DFT results

TaMoS2Te2 [R3m, no. 160] | rev-vdW-DF2 | V/N 22.3 Å3/atom
Ti5Mo4 [P-3m1, no. 164], +2.4% biaxial strain in the (10-10) plane | EAM (force field) | V/N 17.1 Å3/atom
AlW3 [Immm] | LDA | V/N 15.1 Å3/atom
HoSH [P-6m2, no. 187] | PET-OMat-S (machine-learned potential) | V/N 14.9 Å3/atom
SrCu2O2 [I41/amd], +1.5% biaxial strain in the (100) plane | r2SCAN | V/N 14.9 Å3/atom
Si5CSn4 [R3m, no. 160], -1% biaxial strain in the (11-20) plane | GFN1-xTB (tight binding) | V/N 22.8 Å3/atom
CaPtGa6 [P4/mmm, no. 123] | MACE-MPA-0 (machine-learned potential) | V/N 19.7 Å3/atom
CaPtO3 [P6322, no. 182] | PBEsol | V/N 13.6 Å3/atom; vs experiment: CaPtO3 (Cmcm): volume = 11.40 Å³/atom (diffraction)
Sn4Ge2Se3Te3 [P2/m, no. 10] | r2SCAN | V/N 27.8 Å3/atom
Pb5SnSe6 [C2/m, no. 12] | MACE-MPA-0 (machine-learned potential) | V/N 29.8 Å3/atom
Y2Hf2Ni3 [R-3m, no. 166] | PBEsol | V/N 19.5 Å3/atom
MgHgSe2 [P-4m2] | TM | V/N 27.5 Å3/atom
Sr3Zn2Sn2 [Immm, no. 71], -3% biaxial strain in the (001) plane | SevenNet-0 (machine-learned potential) | V/N 30.5 Å3/atom
MgZnO2 [Cm], -1.6% biaxial strain in the (001) plane | PET-OMat-S (machine-learned potential) | V/N 12.1 Å3/atom
D022 VPt3 [I4/mmm] | PBEsol | V/N 14.4 Å3/atom; vs experiment: volume = 14.58 Å³/atom (diffraction)
Ag3TlZrS4 [P-43m], -0.5% biaxial strain in the (001) plane | r2SCAN | V/N 27.2 Å3/atom
SrFe2Se6 [P-31m, no. 162] | PBEsol | V/N 22.5 Å3/atom
In2AlSb3 [Fmmm, no. 69] | SevenNet-l3i5 (machine-learned potential) | V/N 27.3 Å3/atom
stibnite-type Bi2S3, at 6 GPa | PET-MAD-S 1.6+D3(BJ) (machine-learned potential) | V/N 22.2 Å3/atom; vs experiment: Bi2S3 (Pnma) at ambient pressure: volume = 25.35 Å³/atom (diffraction)
N [Immm, no. 71], at 4.5 GPa | r2SCAN+D3(BJ) | V/N 13.9 Å3/atom
V10NbW [P2/m, no. 10] | PET-MAD-S 1.6 (machine-learned potential) | V/N 14.2 Å3/atom
Hg5ZnSTe5 [P3m1, no. 156] | PBE0 | V/N 32.6 Å3/atom
Ca5BiPO2 [Cm, no. 8] | r2SCAN | V/N 23.2 Å3/atom
Sr4Ru2CoNiSi4 [Aem2, no. 39] | r2SCAN+rVV10 | V/N 23.7 Å3/atom